[PBE] (100)-oriented FeLaSi surface (P4/nmm, tetragonal), slab thickness = 8.1 Å (remark: doubtful): work function = 2.81 eV [measured: FeLaSi (P4/nmm): work function 3.2 eV (powder)]
[PBEsol] (010)-oriented Al2PtTa surface (Pmc21, orthorhombic), slab thickness = 11.3 Å: work function = 4.09 eV
[PBEsol] (11-20)-oriented C2GeSn3 surface (P3m1, trigonal), slab thickness = 5.6 Å: work function = 4.52 eV
[PBE] CdI2-type PtSe2, two-dimensional crystal, 4 ML: work function = 4.77 eV
[PBE] (100)-oriented NbO6Sr2Ti surface (I4/m, tetragonal), slab thickness = 11.3 Å: work function = 3.00 eV
[PBEsol] (11-20)-oriented CGeSi2 surface (R3m, rhombohedral), slab thickness = 8.4 Å: work function = 4.44 eV
[PBE] (100)-oriented AlCo2Ni surface (I4/mmm, tetragonal), slab thickness = 7.1 Å: work function = 4.49 eV
[PBE] CNb, thin film exposing the (001) face, thickness ~9 Å, Hf replacing the outermost Nb atoms: work function = 3.52 eV
[r2SCAN+rVV10] Zr2Sn2SSe7 (Cm), sheet, 1 layer: work function = 6.09 eV
[PBEsol] TaAl3, (100) film, about 8 Å thick, with Ga for the outermost Al: work function = 4.31 eV
[rev-vdW-DF2] AgAlSb2Se5 (P3m1, trigonal), two-dimensional crystal, 2 ML (remark: doubtful): work function = 4.14 eV
[PBEsol] Mo3Sn, (0001) film, about 9 Å thick, with Cd for the outermost Sn: work function = 5.04 eV
[PBEsol] Se4SnZr, two-dimensional crystal: work function = 5.89 eV
[r2SCAN] (11-20)-oriented C2NbTa surface (P-6m2, hexagonal), slab thickness = 6.1 Å: work function = 3.79 eV
[PBEsol] BiNa, thin film exposing the (110) face, t_film ≈ 12 Å, surface ∥ parent {100}_cubic, outermost Na → Cd: work function = 4.40 eV
[PBE] (010)-oriented Si4TaTi surface (Amm2, orthorhombic), slab thickness = 3.6 Å: work function = 4.67 eV